CaFeNiSi2 (I-4m2) by r2SCAN -> length of lattice vector a 3.885 angstrom, length of lattice vector c 9.920 angstrom, density 4.676 g/cm^3, average nearest-neighbor distance 2.425 angstrom, minimum first-shell coordination distance d_min of Si 2.270 angstrom, largest Si–ligand distance in the first coordination shell 2.609 angstrom
HgS4Zn3 (P-43m), P-42m order by HSE06 -> length of lattice vector a 5.548 angstrom, density 5.104 g/cm^3, average nearest-neighbor distance 2.384 angstrom
C14H10Br2 (P21/c), at 1 GPa by HSE06+D3 -> length of lattice vector a 5.509 angstrom, cell length b 16.38 angstrom, length of lattice vector c 6.988 angstrom, density 2.024 g/cm^3, average nearest-neighbor distance 1.188 angstrom, minimum first-shell coordination distance d_min of Br 1.900 angstrom
C6H6Br2As2O (P-1) by rVV10 (remark: doubtful) -> length of lattice vector a 7.313 angstrom
Co2Si3Ge (Pn-3m) by r2SCAN -> length of lattice vector a 5.378 angstrom, density 5.867 g/cm^3, average nearest-neighbor distance 2.329 angstrom
NiPd2Sn4 (R-3m), +3% uniaxial strain along [1-100] by r2SCAN -> length of lattice vector a 4.288 angstrom, density 8.693 g/cm^3, average nearest-neighbor distance 2.640 angstrom, average strain perpendicular to the loading direction -1.114 %
K2SeSnTe (P21/m) by HSE06 -> length of lattice vector a 9.248 angstrom, cell length b 4.485 angstrom, length of lattice vector c 9.852 angstrom, density 3.359 g/cm^3, average nearest-neighbor distance 2.946 angstrom, β (conventional cell) 102.5 °
BiSbU (P4/nmm), +2.4% biaxial strain in the (001) plane by PBEsol -> length of lattice vector a 4.457 angstrom, length of lattice vector c 8.527 angstrom, density 11.15 g/cm^3, average nearest-neighbor distance 3.081 angstrom, minimum first-shell coordination distance d_min of Sb 3.046 angstrom, largest Sb–ligand distance in the first coordination shell 3.182 angstrom
Mo2S8TaTi (P-6m2), -0.8% uniaxial strain along [1-100] by r2SCAN+D3(BJ) -> length of lattice vector a 3.229 angstrom, length of lattice vector c 24.42 angstrom, density 5.074 g/cm^3, average nearest-neighbor distance 2.417 angstrom, minimum first-shell coordination distance d_min of S 2.405 angstrom, largest S–ligand distance in the first coordination shell 2.448 angstrom
Sr3Mn2O7 (I4/mmm) by PBE+U -> length of lattice vector a 3.849 angstrom, length of lattice vector c 20.30 angstrom
Al3B4N4P3 (R3m) by r2SCAN+rVV10 -> length of lattice vector a 2.951 angstrom, length of lattice vector c 59.91 angstrom, density 3.011 g/cm^3, average nearest-neighbor distance 1.794 angstrom
Ni7PtSn8 (P-3m1) by r2SCAN -> length of lattice vector a 7.944 angstrom, length of lattice vector c 5.110 angstrom, density 9.250 g/cm^3, average nearest-neighbor distance 2.570 angstrom, minimum first-shell coordination distance d_min of Ni 2.555 angstrom, largest Ni–ligand distance in the first coordination shell 2.665 angstrom
KMnCl3 (Pm-3m), -2% biaxial strain in the (111) plane by HSE06 -> length of lattice vector a 5.004 angstrom, density 2.659 g/cm^3, average nearest-neighbor distance 2.700 angstrom, minimum first-shell coordination distance d_min of Cl 2.502 angstrom, largest Cl–ligand distance in the first coordination shell 2.502 angstrom, strain along the (111) plane normal 1.777 % [experiment: unstrained KMnCl3 (tetragonal perovskite): density 2.67 g/cm³ (flotation in toluene)]
BaO4Sr3 (Pm-3m) by HSE06 -> length of lattice vector a 5.264 angstrom, density 5.286 g/cm^3, average nearest-neighbor distance 2.632 angstrom
In3Al4P4Sb3 (R3m) by r2SCAN -> length of lattice vector a 4.173 angstrom, length of lattice vector c 72.97 angstrom, density 4.262 g/cm^3, average nearest-neighbor distance 2.523 angstrom
GeNi5 (C2/m) by r2SCAN -> length of lattice vector a 7.754 angstrom, cell length b 3.557 angstrom, length of lattice vector c 4.955 angstrom, density 9.316 g/cm^3, average nearest-neighbor distance 2.451 angstrom, β (conventional cell) 107.3 °
BaCaGeS4 (P21/m) by r2SCAN -> length of lattice vector a 6.654 angstrom, cell length b 6.755 angstrom, length of lattice vector c 8.395 angstrom, density 3.495 g/cm^3, average nearest-neighbor distance 2.418 angstrom, β (conventional cell) 107.7 °
C6H16Cu2N2O12 (P-1), at 1.5 GPa by r2SCAN+D3(BJ) (remark: doubtful: two programs disagree under rVV10) -> length of lattice vector a 6.536 angstrom, length of lattice vector c 7.719 angstrom, ΔV/V -6.686 %
AuH3K (I4/mmm) by r2SCAN -> length of lattice vector a 5.828 angstrom, length of lattice vector c 8.450 angstrom, density 5.534 g/cm^3, average nearest-neighbor distance 1.916 angstrom
C6H5BrN2 (P-1), at 1 GPa by HSE06+D3 -> length of lattice vector a 6.296 angstrom, cell length b 7.479 angstrom, length of lattice vector c 8.073 angstrom, density 1.892 g/cm^3, average nearest-neighbor distance 1.181 angstrom, minimum first-shell coordination distance d_min of Br 2.069 angstrom
AlB2Mn2 MAB phase, +1.2% biaxial strain in the (100) plane by PBEsol -> length of lattice vector a 2.847 angstrom, cell length b 11.13 angstrom, length of lattice vector c 2.831 angstrom, density 5.866 g/cm^3, average nearest-neighbor distance 1.996 angstrom, minimum first-shell coordination distance d_min of Al 2.286 angstrom [experiment: AlB2Mn2 (Cmmm): a = 2.921, b = 11.071, c = 2.897 Å (single crystal, 296 K, single-crystal X-ray diffraction, on the paper's own axes)]
Zr3O (P6322) by r2SCAN -> length of lattice vector a 5.652 angstrom, length of lattice vector c 5.197 angstrom, density 6.691 g/cm^3, average nearest-neighbor distance 2.274 angstrom, minimum first-shell coordination distance d_min of O 2.274 angstrom, largest O–ligand distance in the first coordination shell 2.274 angstrom [experiment: Zr3O (P6322): a = 5.617, c = 5.185 Å (powder, doped, neutron diffraction)]
Ge2HfNi2Zr (Pmn21) by r2SCAN -> length of lattice vector a 3.862 angstrom, cell length b 6.522 angstrom, length of lattice vector c 7.294 angstrom, density 9.625 g/cm^3, average nearest-neighbor distance 2.511 angstrom
Co5Fe7Pt2 (P4/mmm) by PBEsol -> length of lattice vector a 2.727 angstrom, length of lattice vector c 21.95 angstrom, density 10.94 g/cm^3, average nearest-neighbor distance 2.449 angstrom, minimum first-shell coordination distance d_min of Pt 2.658 angstrom, largest Pt–ligand distance in the first coordination shell 2.727 angstrom
AsIn2Sb (P-4m2), +1% uniaxial strain along [110] by r2SCAN -> length of lattice vector a 4.506 angstrom, length of lattice vector c 12.58 angstrom, density 5.545 g/cm^3, average nearest-neighbor distance 2.732 angstrom, minimum first-shell coordination distance d_min of Sb 2.812 angstrom, largest Sb–ligand distance in the first coordination shell 2.815 angstrom
YPt2B2C (I4/mmm), +2% uniaxial strain along [001] by r2SCAN -> length of lattice vector a 3.758 angstrom, length of lattice vector c 11.02 angstrom, density 10.94 g/cm^3, average nearest-neighbor distance 1.942 angstrom, minimum first-shell coordination distance d_min of C 1.487 angstrom, largest C–ligand distance in the first coordination shell 1.487 angstrom [experiment: unstrained YPt2B2C (I4/mmm): a = 3.79, c = 10.71 Å]
B-Ta2O5 (C2/c), -4.5% uniaxial strain along [100] by HSE06 -> length of lattice vector a 12.24 angstrom, cell length b 4.946 angstrom, length of lattice vector c 5.588 angstrom, density 8.910 g/cm^3, average nearest-neighbor distance 1.876 angstrom, minimum first-shell coordination distance d_min of Ta 1.822 angstrom [experiment: Ta2O5 (C2/c): a = 12.785, b = 4.854, c = 5.528 Å (X-ray powder diffraction, on the paper's own axes); unstrained Ta2O5 (phase not stated): density 8.2 g/cm³ (printed as specific gravity)]
CoGeMnRh (F-43m), +1% uniaxial strain along [111] by PBEsol -> length of lattice vector a 5.857 angstrom, density 9.569 g/cm^3, average nearest-neighbor distance 2.527 angstrom, minimum first-shell coordination distance d_min of Ge 2.525 angstrom, largest Ge–ligand distance in the first coordination shell 2.569 angstrom, average strain perpendicular to the loading direction -0.282 % [experiment: CoGeMnRh (LiMgPdSn-type (Y-type) cubic Heusler, F-43m): a = 5.89 Å (300 K, powder XRD)]
Bi3SbSe2Te4 (Pm), +2% biaxial strain in the (010) plane by HSE06+D3 -> length of lattice vector a 7.536 angstrom, cell length b 4.230 angstrom, length of lattice vector c 10.71 angstrom, density 7.092 g/cm^3, average nearest-neighbor distance 2.992 angstrom, minimum first-shell coordination distance d_min of Se 3.013 angstrom
Bi3InS6 (R3m), at 1.5 GPa by r2SCAN+D3(BJ) -> length of lattice vector a 3.933 angstrom, length of lattice vector c 54.11 angstrom, density 6.420 g/cm^3, average nearest-neighbor distance 2.704 angstrom, minimum first-shell coordination distance d_min of In 2.543 angstrom, largest In–ligand distance in the first coordination shell 2.824 angstrom
Ga3Rh4Zr (R-3m), +2% biaxial strain in the (0001) plane by r2SCAN -> length of lattice vector a 4.445 angstrom, length of lattice vector c 20.88 angstrom, density 9.928 g/cm^3, average nearest-neighbor distance 2.555 angstrom, minimum first-shell coordination distance d_min of Zr 2.687 angstrom, largest Zr–ligand distance in the first coordination shell 3.076 angstrom
Hg2Pb2Se5Sn (I4/mmm), at 4 GPa by r2SCAN -> length of lattice vector a 4.150 angstrom, length of lattice vector c 29.10 angstrom, density 8.808 g/cm^3, average nearest-neighbor distance 2.873 angstrom, average nearest-neighbor distance at the 6-coordinate Hg site 2.915 angstrom